formula  symmetry  system  functional  remark  result  observed
AlBInP3  Pmn2_1, No. 31  -  LDA  doubtful: it includes the strain energy of another functional's geometry  E_form -0.22 eV/atom  -
Sr2Pt4NiGa3  P-4m2  neutral Ni interstitial, 30-atom cell  GGA-PBEsol  -  density of states within about 0.4 eV of the Fermi energy 0.560 states/eV per atom  -
orthorhombic SSn  Pnma, No. 62  Nb_Sn defect, 1 of 16 replaced  PBE0  doubtful  theoretical largest gap near EF 1.175 eV; theoretical energy gap between occupied and unoccupied states 1.175 eV  undoped SSn (orthorhombic (GeS-type, Pnma)): band gap 1.09 eV (single crystal, 300 K, optical absorption)
InTe  C2/m, No. 12  Sn_In defect (site 2 of 3), 1 of 18 replaced  r2SCAN+D3(BJ)  -  theoretical largest gap near EF 0.515 eV; theoretical energy gap between occupied and unoccupied states 0.000 eV  undoped InTe (I4/mcm): band gap 0.22 eV (polycrystal, optical absorption)
AsGa  -  W_Ga defect, 1 of 16 replaced  LDA  -  net spin magnetisation per cell 1.074 μB; maximum spin magnetic moment on a single atom 0.682 μB  -
HgS3Te2Zn4(010) surface  Cm, No. 8  film thickness 6.1 Å  HSE  -  specific surface energy 0.29 J m-2  -
Ag2CuTaTe4  P-42m  Cd substituting for Cu, 1 in 4  r²SCAN  -  theoretical largest gap near EF 1.350 eV; theoretical energy gap between occupied and unoccupied states 0.000 eV  -
CuPd4Sn  C2/m, No. 12  V_Pd^{0} defect (next to 2 Cu, 7 Pd and 3 Sn), 36-atom supercell, elemental reference states  MACE-MPA-0 (machine-learned potential)  -  defect formation energy 0.96 eV  -
CsNaSbTl  R3m, No. 160  -  HSE  -  average volume per atom 40.5 Å3/atom  -
In2Al2AsSb3  Cm  -  mBEEF  -  theoretical energy gap between occupied and unoccupied states 0.000 eV  -
BaPd2Ga  R-3m  (11-20) surface, 13.1 Å film  HSE  -  density of states within about 0.2 eV of the Fermi energy 0.470 states/eV per atom  -
Sc5TiAs6  C2/m  -  GGA-PBEsol  -  bulk modulus B 98 GPa  -
Al4BaS6Se  Pm, No. 6  closely spaced dopants  r²SCAN  -  binding energy Eb of the defect pair (negative for attraction) 0.000 eV  -
Bi2O4Sr  C2/m, No. 12  K_Sr defect, 1 of 4 replaced  HSE06+D3(BJ)  -  substitution energy E_sub 5.14 eV  -
NbSeTi  P4/nmm, No. 129  nanosheet, 2-layer-thick film  rVV10  -  density of states within about 0.2 eV of the Fermi energy 0.662 states/eV per atom  -
Nb3P8Ta  P1, No. 1  -  M06-SX  -  theoretical band gap 0.00 eV  -